Computed values

[BEEF-vdW] lead tin telluride (Pb5SnTe6) [C2/m, monoclinic], (010) slab, 6.8 Å thick film: calculated energy gap = 0.00 eV
[PBEsol] intermetallic W2Ir5Pt [Amm2, orthorhombic], silver atom occupying an iridium lattice site (Ag_Ir) (site 2 of 3), site fraction 1/20: near-Fermi-level density of states (DOS, window half-width ≈ 0.4 eV) = 0.682 states/eV per atom
[PBEsol] barium iridium oxide (Ba2IrO4) [I4/mmm, tetragonal], bromine atom occupying an oxygen lattice site (Br_O) (next to 1 Ir), site fraction 1/20: near-Fermi-level density of states (DOS, window half-width ≈ 0.4 eV) = 0.432 states/eV per atom
[PET-OMat-S (machine-learned potential)] cesium lithium iodide (CsLiI2) [Immm, orthorhombic]: K0 = 10 GPa
[r2SCAN] Ca3SiO [Imma, orthorhombic]: lattice constant a = 6.635 Å, cell length b = 9.389 Å, unit-cell parameter c = 6.659 Å [measured: a = 6.668, b = 9.43, c = 6.668 Å (single crystal, 295 K, single-crystal XRD, on the paper's own axes)]
[r2SCAN+D3(BJ)-ATM] titanium gallium silicide (Ti5GaSi2) [I4/mcm, tetragonal], neutral gallium vacancy (V_Ga), relative to the pure elements, supercell of 32 atoms (remark: doubtful: it includes the strain energy of another functional's geometry): defect formation energy = 4.04 eV
[r2SCAN] Ca2Sn3O8 [C2/m], Ga substituting for Sn (site 1 of 2), 1 in 6: lattice constant a = 11.37 Å, cell length b = 6.297 Å, unit-cell parameter c = 5.274 Å, mean dopant-site bond length (CN = 6) = 1.999 Å, lattice volume change on a per-atom basis = -1.786 %
[rev-vdW-DF2] Ga6Te2Se3S [Cm], sheet, 2 layers: electron band mass = 0.25 m0
[PBEsol] TlTe [C2/c], Si substituting for Tl, 1 in 16: substitutional energy = 1.18 eV
[r2SCAN] Pb4SnSeTe4 [I4mm, tetragonal], (110) slab, 9.5 Å thick film: ionization potential = 4.52 eV
[HSE06] Fe2B [I4/mcm]: magnetic moment per atom = 1.64 μ_B/atom [measured: saturation moment per atom = 1.28 μB (Al2Cu type, bulk magnetic measurements)]
[HSE06] strontium silver arsenide (SrAg6As2) [P4/mmm, tetragonal], neutral strontium antisite on the silver site (Sr_Ag) (site 3 of 3), relative to the pure elements, supercell of 36 atoms (remark: doubtful: it includes the strain energy of another functional's geometry): defect formation energy = -0.35 eV
[rev-vdW-DF2] W2SeTe3 [P2/m, monoclinic]: electron band mass = 0.48 m0
[r2SCAN] Cu3In [P63/mmc], (0001) surface, 10.7 Å film: surface formation energy = 1.15 J m⁻²
[PET-OMat-S (machine-learned potential)] rhodium zinc germanide (Rh4ZnGe2) [P4/mmm, tetragonal], neutral nitrogen interstitial (N_i), relative to the pure elements, supercell of 28 atoms: defect formation energy = 2.52 eV
[PBEsol] CoCuAl [P3m1], neutral Co vacancy, 27-atom cell: near-Fermi-level density of states (DOS, window half-width ≈ 0.4 eV) = 0.760 states/eV per atom, spin polarization near the Fermi level = -30.65 %, total spin moment per cell = 7.346 Bohr magnetons, maximum local spin moment = 0.977 Bohr magnetons